Ba4HfZrPb2O12 (I4/mmm) / PBEsol / bulk elastic modulus: 143 GPa
rhombohedral ordered Ga₀.₂Al₀.₈N (R3m, rhombohedral) / PBE / bulk elastic modulus: 189 GPa
rhombohedral ordered Ga₀.₆Al₀.₄As₀.₆Sb₀.₄ (R3m, rhombohedral) / PET-OMat-S (machine-learned potential) / bulk elastic modulus: 54 GPa
monoclinic Ni₆PdCoGe₄Si₄ (Cm, monoclinic) / PET-OMat-S (machine-learned potential) / bulk elastic modulus: 149 GPa
In2Al2PSb3 (Pmm2) / PBEsol / bulk elastic modulus: 53 GPa
rhombohedral indium oxide / SevenNet-l3i5 (machine-learned potential) / bulk elastic modulus: 151 GPa; vs expt.: bulk modulus 215.1 GPa (hexagonal)
trigonal Cu₆Br₅Cl (P31m, trigonal) / LDA / bulk elastic modulus: 63 GPa
Zn5S2Se2Te (R3m) / MACE-MPA-0 (machine-learned potential) / bulk elastic modulus: 54 GPa
tetragonal ordered Si₀.₅Ge₂.₅C (P4̄2m, tetragonal) / PET-OMat-S (machine-learned potential) / bulk elastic modulus: 98 GPa
orthorhombic ordered Zr₀.₅Ti₀.₅PtSi (Pmn2₁, orthorhombic) / PET-MAD-S 1.6+D3(BJ) (machine-learned potential) / bulk elastic modulus: 180 GPa
rock-salt silicon carbide / RPBE / bulk elastic modulus: 241 GPa; vs expt.: SiC (zinc blende (3C, beta), F-43m): bulk modulus 225 GPa (quoted earlier experiment)
tetragonal ordered Si₀.₅Ge₂.₅N₄ (I4̄, tetragonal) / PET-OMat-S (machine-learned potential) / bulk elastic modulus: 193 GPa
orthorhombic ordered Ga₀.₅Al₀.₅As₀.₇₅P₀.₂₅ (Fmm2, orthorhombic) / PET-OMat-S (machine-learned potential) / bulk elastic modulus: 67 GPa
triclinic GaAl₅As₄Sb₂ (P1, triclinic) / PET-OMat-S+D3(BJ) (machine-learned potential) / bulk elastic modulus: 65 GPa
monoclinic Zn₅HgTe₆ (Cm, monoclinic) / SevenNet-0 (machine-learned potential) / bulk elastic modulus: 41 GPa
monoclinic Bi₅Sb₃Te₃Se₃ (Cm, monoclinic) / PET-OMAD-S+D3(BJ) (machine-learned potential) / bulk elastic modulus: 50 GPa
triclinic Ga₄Al₂P₃As₃ (P1, triclinic) / r²SCAN / bulk elastic modulus: 81 GPa
cubic Ca₃CTe (Pm3̄m, cubic) / MACE-MPA-0 (machine-learned potential) / bulk elastic modulus: 41 GPa
hexagonal InNbScC (P6₃mc, hexagonal) / SevenNet-0 (machine-learned potential) / bulk elastic modulus: 121 GPa
orthorhombic ordered Hf₀.₇₅Zr₀.₂₅Al₃ (Amm2, orthorhombic) / SevenNet-0 (machine-learned potential) / bulk elastic modulus: 102 GPa
monoclinic Ga₆P₃Sb₂As (C2, monoclinic) / PBE / bulk elastic modulus: 61 GPa
orthorhombic TaTiGe₂Si₂ (F222, orthorhombic) / SevenNet-l3i5 (machine-learned potential) / bulk elastic modulus: 153 GPa
monoclinic Ni₃Fe₂Mn (P2/m, monoclinic) / MEAM (force field) / bulk elastic modulus: 172 GPa
orthorhombic ordered Zr₀.₅Ti₀.₅W₆ (Cmmm, orthorhombic) / EAM (force field) / bulk elastic modulus: 264 GPa
monoclinic ordered Ta₀.₂₅Nb₀.₇₅P (C2, monoclinic) / PET-OMat-S (machine-learned potential) / bulk elastic modulus: 189 GPa
Na2ZrSe3 (P-1) / MACE-MPA-0 (machine-learned potential) / bulk elastic modulus: 28 GPa
Pb2TeS (P4/mmm) / MACE-MPA-0 (machine-learned potential) / bulk elastic modulus: 41 GPa
cubic ordered Ba₀.₅Sr₀.₅TiO₃ (Fm3̄m, cubic) / LDA / bulk elastic modulus: 196 GPa
rosiaite-type strontium metaantimonate / SevenNet-l3i5 (machine-learned potential) / bulk elastic modulus: 89 GPa
Mg2SiGeP4 (I-4) / PET-OMat-S (machine-learned potential) / bulk elastic modulus: 67 GPa
tetragonal Ni₄RhCoMg₂C₂ (I4/mmm, tetragonal) / PBEsol / bulk elastic modulus: 203 GPa
tetragonal PbCaB₄C₄ (I422, tetragonal) / PBE / bulk elastic modulus: 128 GPa